Relaxed structures from a DFT study of Re on Cu's site in Cu2O (Pn-3m)

They can include metastable forms and reference structures, such as a clean host or a free molecule. Learned potentials proposed many of the starting structures, and made any amorphous part.

A periodic cell (36 Cu and 18 O atoms), relaxed in DD-RSH-CAM with forces of up to 0.14 eV/Å left:
54
Lattice="0 -4.2466 -8.4931 -8.4931 0 4.2466 -4.2466 8.4931 0" pbc="T T T"
O -3.208 1.06 -7.437
Cu -4.292 -2.088 -6.365
Cu -2.144 0.005 -6.369
Cu -4.279 2.119 -6.382
Cu -6.403 4.256 -6.368
O -5.367 -1.023 -5.323
O -1.079 -1.047 -5.302
O -9.588 3.184 -5.321
O -5.353 3.171 -5.32
Cu -6.406 -2.098 -4.254
Cu -2.147 -2.114 -4.254
Cu -8.534 -0.003 -4.264
Cu -4.283 0.009 -4.252
Cu -10.644 2.124 -4.254
Cu -6.412 2.11 -4.257
Cu -2.151 2.112 -4.251
Cu -4.275 4.24 -4.28
Cu -8.525 4.251 -4.263
O -7.45 -3.167 -3.183
O -7.47 1.05 -3.193
O -3.2 1.045 -3.182
O -7.463 5.316 -3.203
Cu -6.394 4.258 -2.15
Cu -4.237 6.366 -2.154
Cu -8.513 -2.108 -2.121
Cu -4.258 -2.104 -2.135
Cu -6.385 0.01 -2.134
Cu -2.117 -0.007 -2.129
Cu -8.528 2.116 -2.135
Cu -4.261 2.123 -2.137
Cu -10.641 4.251 -2.129
O -5.302 -1.03 -1.072
O -9.589 3.172 -1.074
O -5.324 3.202 -1.096
O -5.286 7.429 -1.079
Cu -8.502 0.018 -0.003
Cu -4.253 0.033 0.006
Cu -6.382 2.149 -0.023
Cu -2.155 2.133 -0.002
Cu -8.529 4.255 -0.03
Cu -4.264 4.253 -0.021
Cu -10.618 6.386 -0.033
Cu -6.37 6.381 -0.027
O -7.436 1.089 1.048
O -11.69 5.311 1.005
O -7.471 5.335 1.018
O -3.21 1.103 1.084
Cu -6.388 0.015 2.11
Cu -8.518 2.135 2.107
Cu -10.644 4.248 2.083
Cu -6.42 4.279 2.096
Cu -8.528 6.386 2.095
O -9.599 3.188 3.162
Cu -8.49 0.008 4.239

A periodic cell (35 Cu, 18 O and 1 Re atoms, charge +2, net moment 4 μB), relaxed in DD-RSH-CAM with forces of up to 0.10 eV/Å left:
54
Lattice="0 -4.2466 -8.4931 -8.4931 0 4.2466 -4.2466 8.4931 0" pbc="T T T"
Re -4.281 4.258 -8.442
O -3.199 1.082 -7.469
Cu -6.273 4.245 -6.459
Cu -4.234 -2.135 -6.419
Cu -2.148 0.019 -6.394
Cu -4.24 2.196 -6.445
O -1.087 -1.073 -5.35
O -5.28 -1.048 -5.384
O -9.564 3.24 -5.285
O -5.272 3.217 -5.317
Cu -6.297 -2.084 -4.261
Cu -8.46 0.015 -4.252
Cu -4.258 0.016 -4.295
Cu -6.34 2.146 -4.266
Cu -2.136 -2.109 -4.247
Cu -2.12 2.107 -4.237
Cu -10.706 2.245 -4.243
Cu -4.192 4.235 -4.236
Cu -8.466 4.276 -4.23
O -7.418 1.098 -3.21
O -3.239 1.088 -3.21
O -7.392 5.311 -3.158
O -7.304 -3.11 -3.091
Cu -6.362 -0.003 -2.182
Cu -2.191 -0.008 -2.177
Cu -8.457 2.118 -2.111
Cu -4.274 2.126 -2.122
Cu -10.528 4.235 -2.069
Cu -6.361 4.245 -2.075
Cu -4.242 6.344 -2.148
Cu -8.478 6.358 -2.123
Cu -8.404 -2.089 -2.049
O -5.34 -1.093 -1.089
O -5.387 7.372 -1.139
O -9.499 3.144 -1.012
O -5.315 3.154 -1.033
Cu -10.634 6.314 -0.076
Cu -8.536 -0.025 -0.013
Cu -4.271 -0.013 -0.027
Cu -2.033 2.02 0.001
Cu -6.403 2.11 0.018
Cu -4.263 4.234 0.006
Cu -8.505 4.263 0.04
Cu -6.425 6.346 -0.003
O -3.179 1.028 1.041
O -7.472 1.024 1.056
O -11.619 5.303 1.072
O -7.489 5.336 1.114
Cu -10.568 4.209 2.128
Cu -6.389 4.262 2.115
Cu -6.45 0.018 2.192
Cu -8.489 2.038 2.202
Cu -8.531 6.41 2.159
O -9.525 3.166 3.225

A periodic cell (35 Cu, 18 O and 1 Re atoms, charge -1, net moment 3 μB), relaxed in DD-RSH-CAM:
54
Lattice="0 -4.2466 -8.4931 -8.4931 0 4.2466 -4.2466 8.4931 0" pbc="T T T"
O -3.194 1.124 -7.42
Cu -4.251 -2.087 -6.372
Cu -2.183 0.029 -6.378
Cu -4.243 2.228 -6.388
Cu -6.315 4.274 -6.374
O -5.29 -0.978 -5.362
O -9.497 3.213 -5.38
O -1.183 -1.025 -5.275
O -5.314 3.2 -5.232
Cu -6.46 -2.176 -4.484
Cu -8.547 -0.003 -4.34
Cu -4.272 0.065 -4.258
Cu -10.664 2.263 -4.262
Cu -8.47 4.252 -4.285
Cu -2.195 -2.119 -4.22
Cu -6.401 2.108 -4.242
Cu -2.125 2.106 -4.22
Cu -4.253 4.296 -4.22
Re -8.398 -4.136 -4.105
O -7.468 0.996 -3.249
O -3.22 1.093 -3.155
O -7.472 5.3 -3.154
O -7.249 -3.013 -2.93
Cu -6.374 0.001 -2.169
Cu -8.488 2.052 -2.161
Cu -4.249 -2.093 -2.12
Cu -2.131 0.07 -2.097
Cu -4.24 2.18 -2.109
Cu -6.366 4.273 -2.12
Cu -4.198 6.454 -2.141
Cu -8.535 -2.051 -2.041
Cu -10.521 4.228 -2.02
O -5.267 -0.983 -1.093
O -5.275 3.255 -1.064
O -5.298 7.476 -1.094
O -9.486 3.083 -1.033
Cu -8.523 0.013 -0.052
Cu -6.338 2.145 -0.063
Cu -4.246 0.058 0.022
Cu -1.964 2.049 0.025
Cu -8.463 4.209 -0.008
Cu -4.209 4.3 -0.002
Cu -6.346 6.433 0.002
Cu -10.585 6.459 -0.031
O -7.418 1.07 0.935
O -7.424 5.332 1.004
O -11.667 5.403 1.011
O -3.194 1.083 1.108
Cu -6.383 0.061 2.116
Cu -8.465 2.083 2.121
Cu -10.628 4.327 2.06
Cu -6.357 4.307 2.079
Cu -8.466 6.401 2.057
O -9.596 3.229 3.063
